r2SCAN run on CeRhPd2 [P4/mmm, No. 123] finished: calculated E_g = 0.00 eV
r2SCAN+U run on Cs2VBr6 [I4/mmm] finished: calculated E_g = 0.80 eV
r2SCAN run on K2ZnSiTe4 [I-4, No. 82] finished: calculated E_g = 1.98 eV
GW (G0W0@r2SCAN) run on LiBF4 [P3121, No. 152] finished: calculated E_g = 14.38 eV
HSE06 run on BiSbO3 [R-3] finished: calculated E_g = 3.24 eV
r2SCAN run on SmMn6Sn6 [P6/mmm, No. 191] (remark: 4f levels left out) finished: calculated E_g = 0.00 eV
HSE06 run on KNaTe [P63/mmc, No. 194] finished: calculated E_g = 2.45 eV
r2SCANh run on K3Na(NO3)4 [R3] finished: calculated E_g = 4.66 eV
HSEsol run on BaY2Se4 [C2/m, No. 12] finished: calculated E_g = 2.36 eV
PBE run on MnRh2N [I4/mmm, No. 139] finished: calculated E_g = 0.00 eV
HSE06 run on AgYS2 [I41md] finished: calculated E_g = 1.88 eV
HSE06 run on CuNbCl6 [R3] finished: calculated E_g = 1.82 eV
HSE06 run on (ClO2)BF4 [Cc] finished: calculated E_g = 4.06 eV
HSE06 run on ZnSc2S4 [Fd-3m, No. 227] finished: calculated E_g = 1.54 eV; vs expt.: band gap 2.1 eV (powder, 300 K, optical)
HSE06 run on Cs2Xe6S [Fm-3m, No. 225] finished: calculated E_g = 0.06 eV
HSE06 run on RbNaCdO2 [Pnma, No. 62] finished: calculated E_g = 2.65 eV